Simulation summary

tin silicide (SnSi₃) in P4̄m2, tetragonal, neutral interstitial O (Oᵢ), calculated in a cell of 32 atoms / PBEsol / theoretical largest gap near EF: 0.282 eV / theoretical E_LUMO − E_HOMO: 0.282 eV
indium scandium nitride (InSc₂N₃) in Amm2, orthorhombic / r2SCAN / theoretical largest gap near EF: 1.515 eV / theoretical E_LUMO − E_HOMO: 1.515 eV
Cd₄S₃Se in Pmm2, orthorhombic / AM05 / theoretical largest gap near EF: 0.864 eV / theoretical E_LUMO − E_HOMO: 0.864 eV
chromium chloride (CrCl₃) in P3₂12, trigonal, neutral Cr-site vacancy (VCr) (site 2 of 2), calculated in a cell of 24 atoms / rev-vdW-DF2 (remark: doubtful) / theoretical largest gap near EF: 0.701 eV [expt.: undoped CrCl3 (phase not stated): band gap = 3.0 eV (bulk)]
LiAsSe₂ in C2/m, monoclinic / r2SCAN+rVV10 / theoretical largest gap near EF: 0.450 eV / theoretical E_LUMO − E_HOMO: 0.450 eV [expt.: LiAsSe2 (Cc): band gap = 1.11 eV (powder)]
GeHfO4 in P63mc, neutral O vacancy (site 2 of 2), 36-atom cell / LAK / theoretical largest gap near EF: 3.932 eV / theoretical E_LUMO − E_HOMO: 3.932 eV
ferroelectric LiTaO3 in R3c, Ru substituting for Ta, 1 in 8 / HSE06@PBE (remark: doubtful) / theoretical largest gap near EF: 2.551 eV [expt.: undoped LiTaO3 (R3c): band gap = 4.7 eV]
barium titanium oxide (BaTiO₃) in Pmm2, orthorhombic, biaxially strained by +0.8% in the (100) plane / HSE06 / theoretical largest gap near EF: 3.329 eV / theoretical E_LUMO − E_HOMO: 3.329 eV [expt.: unstrained BaTiO3 (perovskite, P4mm): band gap = 3.3 eV (approximate)]
Al₂In₂P₃As in Pm, monoclinic, substitutional Si on the As site (SiAs), site fraction 1/4 / rSCAN / theoretical largest gap near EF: 1.002 eV / theoretical E_LUMO − E_HOMO: 0.000 eV
indium gallium aluminum nitride (InGaAlN₃) in P3m1, trigonal / HSE06@PBE / theoretical largest gap near EF: 1.786 eV / theoretical E_LUMO − E_HOMO: 1.786 eV
tantalum oxide (Ta₂O₅) in Pbam, orthorhombic, substitutional Hf on the Ta site (HfTa), site fraction 1/8 / HSE06 / theoretical largest gap near EF: 3.929 eV / theoretical E_LUMO − E_HOMO: 0.000 eV [expt.: undoped Ta2O5 (phase not stated): band gap = 3.9 eV]
Sn₂GeSiO₈ in C2/m, monoclinic, neutral Si-on-Sn antisite defect (SiSn), calculated in a cell of 36 atoms / HSE06@PBE / theoretical largest gap near EF: 3.192 eV / theoretical E_LUMO − E_HOMO: 3.192 eV
Al₄PAs₃ in Pmm2, orthorhombic, biaxially strained by -2.4% in the (001) plane / PBE / theoretical largest gap near EF: 1.095 eV / theoretical E_LUMO − E_HOMO: 1.095 eV
Al₃Ga₂AsSb₄ in Cm, monoclinic / PBE+D3(BJ) / theoretical largest gap near EF: 0.308 eV / theoretical E_LUMO − E_HOMO: 0.308 eV
monoclinic ZrO₂ in P2₁/c, monoclinic, neutral O self-interstitial (Oᵢ), calculated in a cell of 24 atoms / LDA / theoretical largest gap near EF: 3.412 eV / theoretical E_LUMO − E_HOMO: 3.412 eV [expt.: undoped ZrO2 (monoclinic, P21/c): band gap = 5.83 eV (direct)]
rubidium calcium tin chloride (Rb₂CaSnCl₆) in R3, rhombohedral, substitutional Sr on the Rb site (SrRb) (site 1 of 2), site fraction 1/6 / LDA / theoretical largest gap near EF: 2.167 eV / theoretical E_LUMO − E_HOMO: 0.734 eV
Al₂SbAs in P4̄m2, tetragonal / vdW-DF-cx / theoretical largest gap near EF: 0.754 eV / theoretical E_LUMO − E_HOMO: 0.754 eV
InGa2Al2N5 in Cm / HSE06@PBE / theoretical largest gap near EF: 2.804 eV / theoretical E_LUMO − E_HOMO: 2.804 eV
sodium silver chloride (Na₃Ag₂Cl₅) in Immm, orthorhombic, neutral Ag-site vacancy (VAg), calculated in a cell of 30 atoms / HSE06 / theoretical largest gap near EF: 3.610 eV / theoretical E_LUMO − E_HOMO: 0.172 eV / largest single-site spin moment (m_max): 0.177 μ_B
PbGeO₃ in R3c, rhombohedral, neutral Pb-site vacancy (VPb), calculated in a cell of 30 atoms / HSE06 / theoretical largest gap near EF: 1.258 eV / theoretical E_LUMO − E_HOMO: 1.258 eV [expt.: PbGeO3 (phase not stated): optical gap = 3.94 eV (powder, nanostructure, flower-like microstructures of nanorods 100-300 nm wide, optical absorption edge)]
Al₂PAs in P3m1, trigonal, neutral As-on-Al antisite defect (AsAl) (next to 1 As and 3 P), calculated in a cell of 32 atoms / PBEsol / theoretical largest gap near EF: 0.418 eV / theoretical E_LUMO − E_HOMO: 0.418 eV
Zn₃S₂Se in Cm, monoclinic, +1.2% biaxial epitaxial strain on (112̄0), i.e. {110} referred to the cubic parent cell / PBE / theoretical largest gap near EF: 1.273 eV / theoretical E_LUMO − E_HOMO: 1.273 eV
SeS in C2, monoclinic / PBE0@PBE / theoretical largest gap near EF: 2.392 eV / theoretical E_LUMO − E_HOMO: 2.392 eV
Pb2ZrTiO6 in Pm, P substituting for O (next to 1 Zr), 1 in 18 / r2SCAN / theoretical largest gap near EF: 1.074 eV / theoretical E_LUMO − E_HOMO: 0.283 eV
AlBN₂ in Pmc2₁, orthorhombic, substitutional Si on the B site (SiB), site fraction 1/8 / HSE06@PBE / theoretical largest gap near EF: 2.702 eV / theoretical E_LUMO − E_HOMO: 1.593 eV / cell spin magnetic moment: 1 μ_B / largest single-site spin moment (m_max): 0.101 μ_B
scandium aluminum nitride (ScAlN₂) in P4/mmm, tetragonal, neutral N-site vacancy (VN) (next to 2 Al and 4 Sc), calculated in a cell of 32 atoms / PBEsol / theoretical largest gap near EF: 0.277 eV / theoretical E_LUMO − E_HOMO: 0.000 eV
yttrium aluminum oxide (YAlO₃) in R3̄c, rhombohedral, substitutional N on the O site (NO), doped with 16.7% nitrogen / r2SCAN / theoretical largest gap near EF: 3.139 eV / theoretical E_LUMO − E_HOMO: 0.000 eV
SnSi₇C₈ in Pm, monoclinic / r2SCAN+D3(BJ) / theoretical largest gap near EF: 1.891 eV / theoretical E_LUMO − E_HOMO: 1.891 eV
MgHgZnTe3 in Imm2, Cl substituting for Te (next to 2 Hg and 2 Zn), 6.67% Cl / revPBE / theoretical largest gap near EF: 0.906 eV / theoretical E_LUMO − E_HOMO: 0.000 eV
magnesium zinc oxide (MgZn₂O₃) in P3m1, trigonal, neutral Mg-site vacancy (VMg) (site 2 of 2), calculated in a cell of 36 atoms / PBEsol (remark: doubtful: the moment doesn't fit the electron count, so bands are partly filled on this k-mesh) / theoretical largest gap near EF: 1.393 eV / theoretical E_LUMO − E_HOMO: 0.000 eV [expt.: MgZn2O3 (alloy, P63mc): band gap = 3.99 eV (film, optical transmission)]
scheelite-type MoPbO₄, substitutional Nb on the Mo site (NbMo), site fraction 1/4 / PBEsol (remark: doubtful: the moment doesn't fit the electron count, so bands are partly filled on this k-mesh) / theoretical largest gap near EF: 2.119 eV / theoretical E_LUMO − E_HOMO: 0.000 eV
indium sulfide (In₂S₃) in P6₁, hexagonal / r2SCAN / theoretical largest gap near EF: 2.214 eV / theoretical E_LUMO − E_HOMO: 2.214 eV [expt.: In2S3 (I41/amd): band gap = 2.12 eV (powder, optical characterisation)]